Computed values

As measured, PdFe (disordered fcc, Fm-3m) has a saturation moment per atom of 1.5 μB (298 K, atomically disordered). When L10 PdFe (AFM, alternating (110) planes) is calculated with DFT (PBEsol), the net moment is 0.00 μB/atom. When MgCoO2 (R-3m, #166) is calculated with DFT (r2SCAN), the net moment is 0.75 μB/atom. Experimentally, FeCr2S4 (Fd-3m) has a net moment of 0.269 μB/atom (at 4.2 K, by magnetometry, on a single crystal). We ran DFT (PBEsol) on spinel FeCr2S4 (Fd-3m, #227) (remark: not the ground state) and found that its net moment is 1.39 μB/atom. We ran DFT (r2SCAN) on Sr2FeTeO6 (I4/m, #87) and found that its net moment is 0.41 μB/atom. When Sr3Ni2O5 (Immm) is calculated with vdW-DF2, the net moment is 0.09 μB/atom. We ran PBE0 on Ba2LaRuO6 (C2/m, #12) and found that its net moment is 0.30 μB/atom. When AgFeZrF7 (Cmcm, #63) is calculated with PBE+U, the net moment is 0.40 μB/atom. When FePtNi (P3m1) (+2% biaxial strain in the (0001) plane, other dimensions held) is calculated with DFT (r2SCAN), the net moment is 1.34 μB/atom. When Ti2MnFe (P4/mmm, #123) is calculated with DFT (r2SCAN) (remark: doubtful), the net moment is 0.21 μB/atom. When RuNiCoAl2 (I4mm, #107) is calculated with WC, the net moment is 0.46 μB/atom. When BaSrRu2O6 (Imm2, #44) (uniaxial [010] strain of +3%) is calculated with AM05, the net moment is 0.20 μB/atom. When Sr3V4O9 (C2) is calculated with DFT (r2SCAN), the net moment is 0.50 μB/atom. Experiment gives Ni2MnGa (Fm-3m) a saturation moment per atom of 1.04 μB (L21, spontaneous magnetisation at 4.2 or 5 K). We ran RPBE on austenitic Ni2MnGa and found that its net moment is 1.04 μB/atom. When TiTa2NbCo8 (R3m, #160) is calculated with RPBE, the net moment is 0.11 μB/atom. When Sr2MnFeO6 (P4/mmm) is calculated with DFT (PBE), the net moment is 0.67 μB/atom. We ran DFT (r2SCAN) on Bi4MnFe7O18 (P1, #1) and found that its net moment is 0.03 μB/atom.